Computed values

PBEsol predicts that ordered BaHf0.5Ti0.5O3 (space group Fm-3m, No. 225) has a volume per atom of 13.4 Å³ per atom.
Experimentally, unstrained TiO2 (Pbca) has a volume of 10.72 Å³/atom (diffraction). GFN1-xTB (tight binding) gives brookite titanium dioxide (space group Pbca, No. 61) (+2.4% biaxial strain in the (001) plane) a volume per atom of 9.9 Å³ per atom.
LDA gives ordered Zr0.5Ti0.5O2 (space group I-4m2, No. 119) (+1.2% uniaxial strain along [110]) a volume per atom of 12.5 Å³ per atom.
When unstrained TaN (P-6m2) is measured, the volume is 10.78 Å³/atom (diffraction). PBE predicts that θ-tantalum nitride (space group P-6m2, No. 187) (+3% biaxial strain in the (0001) plane) has a volume per atom of 11.5 Å³ per atom.
r2SCAN predicts that ordered PbHf0.5Ti0.5O3 (space group Fm-3m, No. 225) (+0.75% biaxial strain in the (001) plane) has a volume per atom of 13.1 Å³ per atom.
MACE-MPA-0 (machine-learned potential) gives ordered Sn0.25Si0.625Ge0.125 (space group P3m1, No. 156) (-1% uniaxial strain along [11-20]) a volume per atom of 24.3 Å³ per atom.
GFN1-xTB (tight binding) predicts that W2MoVS8 (space group Pmm2, No. 25) (+0.75% biaxial strain in the (010) plane) has a volume per atom of 16.9 Å³ per atom.
rVV10 predicts that PbSiCSn (space group R3m, No. 160) has a volume per atom of 20.9 Å³ per atom.
PBEsol predicts that Ca2ZrTiO6 (space group P4/mmm) has a volume per atom of 12.6 Å³ per atom.
Experiment gives unstrained Ga (Cmcm) a volume of 18.63 Å³/atom (220 K, diffraction). PBEsol predicts that gallium-II (space group I-43d, No. 220) (+1.6% uniaxial strain along [111]) has a volume per atom of 17.9 Å³ per atom.
SevenNet-0 (machine-learned potential) gives HfTi2Nb3N6 (space group C2/m, No. 12) a volume per atom of 10.7 Å³ per atom.
LDA gives Hf4SO7 (space group P1, No. 1) a volume per atom of 11.5 Å³ per atom.
LAK gives LiBiV4O12 (space group P-1) a volume per atom of 12.2 Å³ per atom.
MACE-MPA-0 (machine-learned potential) gives antiperovskite Cr3PtN (+2.4% biaxial strain in the (111) plane) a volume per atom of 11.6 Å³ per atom.
PBEsol predicts that Sr3HfTiO7 (space group I4mm, No. 107) (+2.4% biaxial strain in the (001) plane) has a volume per atom of 14.2 Å³ per atom.
PET-OMAD-S (machine-learned potential) gives CSi3 (space group P-3m1, No. 164) a volume per atom of 14.5 Å³ per atom.
PBE gives BiRuAl2O6 (space group R3) a volume per atom of 10.8 Å³ per atom.
PET-OMat-S (machine-learned potential) gives WMo6 (space group Fmmm) a volume per atom of 15.8 Å³ per atom.
PBEsol predicts that Cd5ZnS6 (space group P3m1) (-1% biaxial strain in the (0001) plane) has a volume per atom of 23.5 Å³ per atom.
SevenNet-0 (machine-learned potential) gives Mg2ZnO3 (space group P-3m1, No. 164) (-1% uniaxial strain along [0001]) a volume per atom of 9.8 Å³ per atom.
RPBE predicts that CuAu-ordered InGaSb2 (space group P-4m2) (+2% biaxial strain in the (001) plane) has a volume per atom of 34.8 Å³ per atom.
SevenNet-0 (machine-learned potential) gives AuGaAlSb3 (space group Imm2, No. 44) a volume per atom of 30.5 Å³ per atom.
PET-OMat-S (machine-learned potential) gives SnSi2 (space group Fm-3m, No. 225) a volume per atom of 23.9 Å³ per atom.
PET-OMat-S (machine-learned potential) gives ordered Al0.5In0.5BSb2 (space group P-4m2, No. 115) (+1% biaxial strain in the (110) plane) a volume per atom of 25.5 Å³ per atom.
PET-OMAD-S (machine-learned potential) predicts that HfSiC2 (space group P63mc, No. 186) (+1.5% biaxial strain in the (0001) plane) has a volume per atom of 13.3 Å³ per atom.
SevenNet-l3i5 (machine-learned potential) predicts that Pt6CoNiSi8 (space group Cm, No. 8) has a volume per atom of 14.6 Å³ per atom.
PBE+U gives Gd2SnSi2 (space group P4/mbm, No. 127) a volume per atom of 22.8 Å³ per atom.
PBEsol predicts that ordered SnS0.5Te0.5 (space group Pm, No. 6) (+1.5% biaxial strain in the (010) plane) has a volume per atom of 29.6 Å³ per atom.
As measured, unstrained SiC (P3m1) has a volume of 10.35 Å³/atom (diffraction). PET-MAD-S 1.6 (machine-learned potential) gives 14H-silicon carbide (space group P3m1, No. 156) (+0.8% uniaxial strain along [11-20]) a volume per atom of 10.4 Å³ per atom.
GFN1-xTB (tight binding) predicts that WMo2S6 (space group Cm, No. 8) (+1.5% uniaxial strain along [010]) has a volume per atom of 17.5 Å³ per atom.
WC predicts that Ga2O2Se (space group I4/mmm, No. 139) has a volume per atom of 13.3 Å³ per atom.
PBE gives BaNiOSe (space group Cmcm, No. 63) (-0.5% uniaxial strain along [100]) a volume per atom of 20.5 Å³ per atom.